{"compound": "beta-gallium nitride", "method": "PBE", "atomic volume [Å3/atom]": 11.8, "experiment": "GaN (P63mc): volume = 11.52 Å³/atom (diffraction)"}
{"compound": "tantala (Ta₂O₅)", "space_group": "No. 65", "method": "PBE", "computed minimum direct band gap [eV]": 2.568, "experiment": "Ta2O5 (Amm2): band gap = 4.0 eV (powder, diffuse reflectance)"}
{"compound": "Ga₄In₄As₃PSb₄", "space_group": "No. 156", "method": "PBE", "E_form [eV per atom]": -0.19}
{"compound": "rutile-type rhodium dioxide (001)", "system": "9.3 Å slab", "method": "PBE", "surface energy [J m⁻²]": 1.86}
{"compound": "MnO2", "space_group": "P42nm", "system": "neutral Mn vacancy, 36-atom cell, O-rich", "method": "r²SCAN", "formation energy E_f [eV]": 4.93}
{"compound": "γ′-TiNi₃", "method": "PET-OMat-S (machine-learned potential)", "transverse acoustic velocity vT in polycrystalline form [km/s]": 3.405, "elastic-constant Debye temperature TD [K]": 499.0}
{"compound": "Ta₃CN₂", "space_group": "No. 187", "system": "point defect Vac_N×, calculated in a cell of 24 atoms", "method": "revPBE", "mean density of states in a window of roughly ±0.4 eV centred on EF [states/eV per atom]": 0.358}
{"compound": "InGaN₂", "system": "(112̄0) thin film, thickness ≈ 8 Å, indices referred to the ordered cell, Al substituted for the outermost In", "method": "PBEsol", "ionization potential [eV]": 5.57}